{"compound": "RuOs2P12", "space_group": "P-1", "method": "PBEsol", "longitudinal speed of sound in a polycrystal [km/s]": 7.290, "transverse speed of sound in a polycrystal [km/s]": 4.333, "elastic Debye temperature [K]": 573.8}
{"compound": "Ta10W8CoRu", "space_group": "I4/mmm", "method": "PBEsol", "longitudinal speed of sound in a polycrystal [km/s]": 4.655, "transverse speed of sound in a polycrystal [km/s]": 2.253, "elastic Debye temperature [K]": 298.1}
{"compound": "Ta2W6NbMo", "space_group": "Amm2", "method": "PBEsol", "longitudinal speed of sound in a polycrystal [km/s]": 5.115, "transverse speed of sound in a polycrystal [km/s]": 2.695, "elastic Debye temperature [K]": 355.1}
{"compound": "Sc6HfZr", "space_group": "Pmm2", "method": "PBEsol", "longitudinal speed of sound in a polycrystal [km/s]": 4.965, "transverse speed of sound in a polycrystal [km/s]": 2.823, "elastic Debye temperature [K]": 328.8}
{"compound": "In3AlGa2P6", "space_group": "Cm", "method": "GFN1-xTB (tight binding)", "longitudinal speed of sound in a polycrystal [km/s]": 5.327, "transverse speed of sound in a polycrystal [km/s]": 2.817, "elastic Debye temperature [K]": 325.5}
{"compound": "In3Al2GaAs3Sb3", "space_group": "P31m", "method": "PBEsol", "longitudinal speed of sound in a polycrystal [km/s]": 4.170, "transverse speed of sound in a polycrystal [km/s]": 2.272, "elastic Debye temperature [K]": 246.7}
{"compound": "ZrRhAs", "space_group": "F-43m", "method": "PET-MAD-S 1.6 (machine-learned potential)", "longitudinal speed of sound in a polycrystal [km/s]": 5.234, "transverse speed of sound in a polycrystal [km/s]": 2.570, "elastic Debye temperature [K]": 322.9}
{"compound": "MoCoGa", "space_group": "F-43m", "method": "MACE-MPA-0 (machine-learned potential)", "longitudinal speed of sound in a polycrystal [km/s]": 5.735, "transverse speed of sound in a polycrystal [km/s]": 2.772, "elastic Debye temperature [K]": 375.9}
{"compound": "FeCoNi", "space_group": "Pnma", "method": "PBEsol", "longitudinal speed of sound in a polycrystal [km/s]": 6.025, "transverse speed of sound in a polycrystal [km/s]": 3.015, "elastic Debye temperature [K]": 458.0}
{"compound": "BaSr3O3", "space_group": "R3m", "method": "PBEsol", "longitudinal speed of sound in a polycrystal [km/s]": 3.851, "transverse speed of sound in a polycrystal [km/s]": 1.816, "elastic Debye temperature [K]": 202.8}
{"compound": "NbVNi6", "space_group": "P-6m2", "method": "HSEsol", "longitudinal speed of sound in a polycrystal [km/s]": 6.572, "transverse speed of sound in a polycrystal [km/s]": 3.468, "elastic Debye temperature [K]": 518.0}
{"compound": "GdCoSi3", "space_group": "Fmm2", "method": "PBEsol", "longitudinal speed of sound in a polycrystal [km/s]": 6.038, "transverse speed of sound in a polycrystal [km/s]": 3.477, "elastic Debye temperature [K]": 462.4}
{"compound": "γ′-Ni3Al", "space_group": "Pm-3m", "method": "PET-OMat-S (machine-learned potential)", "longitudinal speed of sound in a polycrystal [km/s]": 6.296, "transverse speed of sound in a polycrystal [km/s]": 3.344, "elastic Debye temperature [K]": 496.8, "experiment": "Debye temperature 360 K (X-ray diffraction)"}
{"compound": "Al2B4AsP3Sb2", "space_group": "Cm", "method": "PET-OMAD-S (machine-learned potential)", "longitudinal speed of sound in a polycrystal [km/s]": 6.602, "transverse speed of sound in a polycrystal [km/s]": 3.796, "elastic Debye temperature [K]": 489.1}
{"compound": "CaPdPtAu4", "space_group": "I-4m2", "method": "PBEsol", "longitudinal speed of sound in a polycrystal [km/s]": 3.693, "transverse speed of sound in a polycrystal [km/s]": 1.683, "elastic Debye temperature [K]": 215.3}
{"compound": "clausthalite (PbSe)", "method": "r2SCAN", "longitudinal speed of sound in a polycrystal [km/s]": 3.359, "transverse speed of sound in a polycrystal [km/s]": 1.914, "elastic Debye temperature [K]": 205.0, "experiment": "longitudinal speed of sound 3200 m/s (300 K, ultrasonic pulse-echo), transverse speed of sound 1760 m/s (NaCl type), Debye temperature 153 K (rock salt, ceramic, calorimetric, low-temperature heat capacity)"}
{"compound": "Nb6ZrV2Cr3", "space_group": "Cmmm", "method": "PBEsol", "longitudinal speed of sound in a polycrystal [km/s]": 5.002, "transverse speed of sound in a polycrystal [km/s]": 1.373, "elastic Debye temperature [K]": 187.1}
{"compound": "WNi4", "space_group": "C2/m", "method": "PBEsol", "longitudinal speed of sound in a polycrystal [km/s]": 5.088, "transverse speed of sound in a polycrystal [km/s]": 2.197, "elastic Debye temperature [K]": 325.0}
{"compound": "antiperovskite Ba3SnO", "method": "PBEsol", "longitudinal speed of sound in a polycrystal [km/s]": 3.704, "transverse speed of sound in a polycrystal [km/s]": 2.215, "elastic Debye temperature [K]": 230.4}
{"compound": "Cr12Sn3Si", "space_group": "Fm-3", "method": "PBEsol", "longitudinal speed of sound in a polycrystal [km/s]": 6.630, "transverse speed of sound in a polycrystal [km/s]": 3.623, "elastic Debye temperature [K]": 514.6}
{"compound": "MgPo", "space_group": "F-43m", "method": "PET-MAD-S 1.6 (machine-learned potential)", "longitudinal speed of sound in a polycrystal [km/s]": 2.952, "transverse speed of sound in a polycrystal [km/s]": 1.465, "elastic Debye temperature [K]": 147.4}
{"compound": "NaBa2RuO6", "space_group": "Fm-3m", "method": "SevenNet-l3i5 (machine-learned potential)", "longitudinal speed of sound in a polycrystal [km/s]": 4.811, "transverse speed of sound in a polycrystal [km/s]": 2.513, "elastic Debye temperature [K]": 342.8}
{"compound": "In5As3PSb", "space_group": "P1", "method": "MACE-MPA-0 (machine-learned potential)", "longitudinal speed of sound in a polycrystal [km/s]": 3.864, "transverse speed of sound in a polycrystal [km/s]": 1.972, "elastic Debye temperature [K]": 211.4}
{"compound": "Co2NiCu", "space_group": "I-4m2", "method": "PBEsol", "longitudinal speed of sound in a polycrystal [km/s]": 6.031, "transverse speed of sound in a polycrystal [km/s]": 3.151, "elastic Debye temperature [K]": 477.5}
{"compound": "In3GaAl6As6Sb4", "space_group": "C2", "method": "PET-OMat-S+D3(BJ) (machine-learned potential)", "longitudinal speed of sound in a polycrystal [km/s]": 4.564, "transverse speed of sound in a polycrystal [km/s]": 2.503, "elastic Debye temperature [K]": 277.1}
{"compound": "AuNiSb", "space_group": "F-43m", "method": "MACE-MPA-0 (machine-learned potential)", "longitudinal speed of sound in a polycrystal [km/s]": 3.236, "transverse speed of sound in a polycrystal [km/s]": 1.094, "elastic Debye temperature [K]": 139.1}
{"compound": "RhCoZnAl", "space_group": "F-43m", "method": "SevenNet-l3i5 (machine-learned potential)", "longitudinal speed of sound in a polycrystal [km/s]": 5.776, "transverse speed of sound in a polycrystal [km/s]": 2.603, "elastic Debye temperature [K]": 372.6}
{"compound": "SrPdP", "space_group": "P213", "method": "PET-OMat-S (machine-learned potential)", "longitudinal speed of sound in a polycrystal [km/s]": 4.273, "transverse speed of sound in a polycrystal [km/s]": 1.939, "elastic Debye temperature [K]": 230.6}
{"compound": "Al2InAs3", "space_group": "Cmc21", "method": "HSE06", "longitudinal speed of sound in a polycrystal [km/s]": 5.216, "transverse speed of sound in a polycrystal [km/s]": 2.936, "elastic Debye temperature [K]": 334.5}
{"compound": "cubic CaSiO3 perovskite", "method": "rigid-ion Morse (force field)", "longitudinal speed of sound in a polycrystal [km/s]": 9.881, "transverse speed of sound in a polycrystal [km/s]": 5.401, "elastic Debye temperature [K]": 841.9, "experiment": "CaSiO3 (wollastonite, P-1): longitudinal speed of sound 7.48 km/s, transverse speed of sound 4.26 km/s, Debye temperature 594 K (from elastic constants)"}
{"compound": "Ir4Cu3Pd", "space_group": "C222", "method": "PBEsol", "longitudinal speed of sound in a polycrystal [km/s]": 5.000, "transverse speed of sound in a polycrystal [km/s]": 2.515, "elastic Debye temperature [K]": 355.4}
{"compound": "Nb3Mo13", "space_group": "Pm-3m", "method": "PBEsol", "longitudinal speed of sound in a polycrystal [km/s]": 6.503, "transverse speed of sound in a polycrystal [km/s]": 3.495, "elastic Debye temperature [K]": 464.3}